DFT results

Formula & Space group & Case & Theory & Remark & Result & experimental value \\
\hline
Pd & - & (311) film, about 10 Å thick, with Cu for the outermost Pd & DFT-LDA & - & theoretical bandgap 0.0 eV & - \\
Li$_2$AgAlN$_2$ (100) surface & #31 & 4.8 Å film & DFT-LDA & doubtful: it includes the strain energy of another functional's geometry & surface energy σ 1.5 J/m^2 & - \\
NbSiC$_2$ (11$\bar{2}$0) surface & #160 & 6.4 Å film & DFT (PBE) & - & surface energy σ 1.7 J/m^2 & - \\
MoAlGe & #153 & - & WC & - & average DOS within approximately ±0.4 eV of the Fermi level 0.478 states/eV per atom & - \\
zinc-blende cadmium selenide (110) surface & #216 & 8.7 Å film & r2SCAN meta-GGA & - & average nearest-neighbour interatomic distance 2.605 Å; height difference between the highest and lowest nuclei in the film 6.932 Å; minimum atomic pair distance r$_{min}$ 2.597 Å & - \\
Zr$_4$CN$_3$ & #221 & - & DFT (PBEsol) & - & ρ 7.234 g/cm³; average nearest-neighbour interatomic distance 2.291 Å; a-axis length 4.581 Å; mean bond length at the N site for 6-fold coordination 2.291 Å; mean bond length at the C site for 6-fold coordination 2.291 Å & - \\
Au2In3Sn & R-3m & - & SevenNet-l3i5 (machine-learned potential) & - & formation enthalpy -0.2 eV per atom & - \\
Al$_2$GaInSe$_6$ & No. 1 & neutral interstitial Ga, 30-atom simulation cell & DFT (PBEsol) & - & largest host-atom relaxation distance 1.283 Å & - \\
ordered W$_{0.5}$Mo$_{0.5}$ & #47 & - & DFT (PBEsol) & - & a-axis length 3.142 Å; unit-cell parameter b 4.447 Å; lattice parameter c 8.897 Å & - \\
Na$_4$CuPdF$_8$ & #2 & - & vdW-DF-C09 & - & maximum local spin moment 0.659 Bohr magnetons & - \\
Mn$_2$CdSi & #123 & - & PET-OMat-S (machine-learned potential) & - & lowest zone-center optical phonon frequency (negative if imaginary) 94.54 cm^-1 & - \\
xenotime-type lutetium phosphate & - & - & DFT (PBEsol) & - & volume per atom 11 Å³ per atom & volume = 11.45 Å³/atom (diffraction) \\
MoReS$_4$ & #6 & 2D slab, 1 layer & WC & - & theoretical bandgap 0.0 eV & - \\
antimony phosphide & #39 & 2D slab, 2 layers & DFT-LDA & doubtful & vacuum work function 4.2 eV & - \\
WIrO4 & Cmmm & (010) surface, 13.4 Å film & DFT (PBEsol) & - & surface energy σ 1.0 J/m^2 & - \\
CaPbHfTiO$_6$ & #6 & - & DFT (PBEsol) & - & formation enthalpy -2.9 eV per atom & - \\
lutetium disilicide & #191 & neutral missing Lu atom, 36-atom cell & DFT (PBE) & - & average outward displacement of the defect's nearest neighbors -0.075 Å; largest host-atom relaxation distance 0.106 Å & - \\
In$_3$AsSb$_2$ & #156 & neutral missing Sb atom (site 2 of 2), 24-atom cell, from the pure elements & DFT (PBEsol) & - & ΔE$_f$ 2.0 eV & - \\
CoPdSi$_2$ (100) surface & #4 & 9.3 Å film & DFT (PBE) & - & surface energy σ 0.8 J/m^2 & - \\
Mn5Si3-type pentatitanium trisilicide & - & Ge on the Si site, 8.33% Ge & RPBE & - & average DOS within approximately ±0.4 eV of the Fermi level 0.682 states/eV per atom & - \\
Hf$_3$SSe$_2$Te$_3$ & #156 & Cl on the Te site (site 2 of 3), 8.33% Cl & rev-vdW-DF2 & - & average DOS within approximately ±0.4 eV of the Fermi level 0.273 states/eV per atom & - \\
Mg$_2$CdZnS$_4$ & #166 & Cl on the S site (next to 3 Cd and 3 Mg), 25% Cl & PBE+D3(BJ) & - & theoretical energy separation between the highest filled and lowest empty states 0.000 eV & - \\
c-sodium thioantimonate (001) surface & - & 7.1 Å film & HSE06@PBE & - & theoretical bandgap 3.3 eV & - \\
zinc-blende AlP & F-43m & (110) surface, 17.4 Å film & PBEsol+D3 & - & ionization energy 5.6 eV & - \\
Hf$_6$Al$_2$CN & #12 & - & DFT (PBE) & - & average DOS within approximately ±0.2 eV of the Fermi level 0.503 states/eV per atom & - \\
TiCuAl$_3$ (11$\bar{2}$0) surface & #156 & 4.2 Å film & DFT (PBEsol) & - & surface energy σ 1.4 J/m^2 & - \\
SnGe$_2$O$_6$ & #5 & Ta on the Sn site, 1 in 4 & r2SCAN+D3(BJ)-ATM & - & theoretical maximum bandgap in the neighbourhood of the Fermi energy 3.371 eV; theoretical energy separation between the highest filled and lowest empty states 0.000 eV & - \\
Mn4Fe8Co3Ni & I4mm & - & DFT (PBEsol) & - & average DOS within approximately ±0.4 eV of the Fermi level 1.044 states/eV per atom; spin polarization near the Fermi level 20.02 %; maximum local spin moment 2.548 Bohr magnetons; enthalpy of mixing ΔH$_{mix}$ from the P4mm end members MnFe$_2$Co and MnFe$_2$Ni 1.863 meV per atom & - \\
potassium tetrafluoroaurate & #140 & neutral missing F atom, 24-atom cell & optB88-vdW & - & total spin magnetic moment of the cell 1 Bohr magnetons; maximum local spin moment 0.515 Bohr magnetons & - \\
W$_4$S$_3$Se$_2$Te$_3$ & #6 & Sb on the W site (next to 4 S, 2 Te and 2 W), 12.5% Sb & r2SCAN+rVV10 & - & theoretical energy separation between the highest filled and lowest empty states 0.000 eV & - \\
NbMoAlC & #187 & neutral missing Nb atom, 32-atom cell, from the pure elements & PET-OMat-S (machine-learned potential) & - & ΔE$_f$ 3.1 eV & - \\
ε-indium sulfide & - & O on the S site, 1 in 18 & HSE06@PBE & doubtful & theoretical maximum bandgap in the neighbourhood of the Fermi energy 0.997 eV; theoretical energy separation between the highest filled and lowest empty states 0.997 eV & undoped In2S3 (β, I41/amd): band gap = 2.0 eV (direct) \\